Mo6NbV [Amm2, orthorhombic]; TPSS; mean density of states in a window of roughly ±0.2 eV centred on EF 0.534 states/eV per atom
SSe2TeZr2 [P3m1, trigonal]; BEEF-vdW; ΔEf -1.29 eV per atom
Pd3Sn4 [C2/m, monoclinic]; PBEsol; calculated Eg 0.00 eV
NNb3 [P-6m2, hexagonal], at the lattice parameters of Re3N; WC; mean density of states in a window of roughly ±0.2 eV centred on EF 0.766 states/eV per atom; mean Fermi speed 3.904 10⁵ m/s
ScTi5 [P-62m, hexagonal]; vdW-DF-cx (remark: doubtful: it includes the strain energy of another functional's geometry); ΔEf 0.03 eV per atom
AlGa5N6 [P31m, trigonal]; r2SCAN (remark: without LO-TO splitting); maximum zone-center phonon frequency (no LO-TO splitting) 707 cm-1
silica [C2, monoclinic]; r2SCAN; volume per atom 15.1 A^3/atom; vs experimental value: SiO2 (P3121): volume 12.62 Å³/atom (diffraction)
AlBInP3 [Cm, monoclinic]; r2SCAN; ΔEf -0.33 eV per atom
ScAlSn [I4/mmm]; LDA; volume per atom 19.8 A^3/atom
CdI2-type silicon disulfide; HSE06+BSE; ground-state direct-exciton binding energy 0.354 eV
S3SeVW [P3m1, trigonal]; LDA (remark: doubtful: it includes the strain energy of another functional's geometry); ΔEf -0.93 eV per atom
K2Te5 [C2/m, monoclinic]; r2SCAN; calculated Eg 0.39 eV
Sb3AsO2S4 [Cm]; MACE-MPA-0+D3(BJ) (machine-learned potential) (remark: doubtful: the cell and its end members may not have kept one structure); ΔE_mix vs. Cmc21 As2OS2 and Cmc21 Sb2OS2 -0.398 meV atom⁻¹
AlAsGa2Sb2 [I-4m2, tetragonal], -3% uniaxial deformation along [110]; r2SCAN; volume per atom 21.7 A^3/atom
CoPt3 [I4/mmm, tetragonal]; HSE06; lowest Γ-point phonon frequency excluding acoustic modes (imaginary reported as negative) -59.72 cm-1
MgCd3S4 [P3m1]; r2SCAN; density 4.112 g/cm^3; ⟨dNN⟩ 2.509 Å; unit cell dimension a 4.129 Å; lattice constant c 13.40 Å; average S-site bond length (4 nearest neighbors) 2.524 Å
Co4CuTa [F-43m, cubic]; TM; volume per atom 11.7 A^3/atom
Al2As3In2Sb [R3m, rhombohedral], +3% uniaxial deformation along [1-100]; PET-OMat-S (machine-learned potential); energy difference ΔE with respect to the unstrained lattice 4.999 meV atom⁻¹; uniaxial stress σ (positive in tension) 1.893 GPa
La2MgO6Ti [R-3, rhombohedral]; r2SCAN (remark: without LO-TO splitting); maximum zone-center phonon frequency (no LO-TO splitting) 729 cm-1; vs experimental value: La2MgO6Ti (P21/c): highest zone-centre phonon 722.2 cm⁻¹ (powder, Raman)
AuSr2 [Cmce, orthorhombic]; PET-MAD-S 1.6 (machine-learned potential); volume per atom 41.2 A^3/atom
trichromium silicide [Fm-3m, cubic]; PBEsol (remark: without LO-TO splitting); maximum zone-center phonon frequency (no LO-TO splitting) 389 cm-1
IrTaZn [Imm2, orthorhombic], at the lattice parameters of TaIrAu; HSE06; lowest Γ-point phonon frequency excluding acoustic modes (imaginary reported as negative) 82.94 cm-1
AlNaS2 [R-3m, rhombohedral], at the lattice parameters of AgAlS2; HSE06; calculated Eg 2.63 eV
CaCo4Ge4Yb [Cmmm, orthorhombic]; r2SCAN; volume per atom 15.7 A^3/atom
Pb4Ge2S3Se3 [C2/m]; r2SCAN (remark: doubtful); electron effective mass 0.21 m_e
GaInS3 [Cmc2_1, orthorhombic], +1.5% biaxial strain in (010), no Poisson relaxation; HSE12+SOC; calculated Eg^dir 3.011 eV; vs experimental value: unstrained GaInS3 (P61): band gap 2.73 eV (imaging spectroscopic ellipsometry)
GeSc2Te4 [R3m]; rVV10; lowest Γ-point phonon frequency excluding acoustic modes (imaginary reported as negative) 27.52 cm-1
fluorite-type CoSi2 [Fm-3m], -1% biaxial strain in the (001) plane; OFR2; mean density of states in a window of roughly ±0.2 eV centred on EF 0.339 states/eV per atom; mean Fermi speed 7.475 10⁵ m/s; energy difference ΔE with respect to the unstrained lattice 1.837 meV atom⁻¹; direction-averaged in-plane stress σip (positive for tension) -2.260 GPa
NaCa2AsO [P4/mmm]; PBEsol; harmonic mean of the directional hole effective masses 0.183 m_e; Voigt–Reuss–Hill shear modulus 49.00 GPa; E_Hill 116.4 GPa; elastic tensor component C11 135.6 GPa; elastic tensor component C12 38.91 GPa
AlGeSi6 [R3, rhombohedral], at the lattice parameters of SnGeSi6; OFR2; mean density of states in a window of roughly ±0.2 eV centred on EF 0.264 states/eV per atom
GeS2Se2Sn [Cm, monoclinic]; r2SCAN+D3(BJ); unit cell dimension a 13.64 Å; cell length b 3.631 Å; lattice constant c 6.281 Å; density 4.971 g/cm^3; ⟨dNN⟩ 2.497 Å; average distance between Ge and its 6 nearest neighbours 2.512 Å
indium monosulfide [P-6m2, hexagonal]; r2SCAN+D3(BJ); calculated Eg^dir 1.238 eV; vs experimental value: InS (orthorhombic, Pnnm): smallest direct gap 2.58 eV (single crystal, 10 K, optical absorption)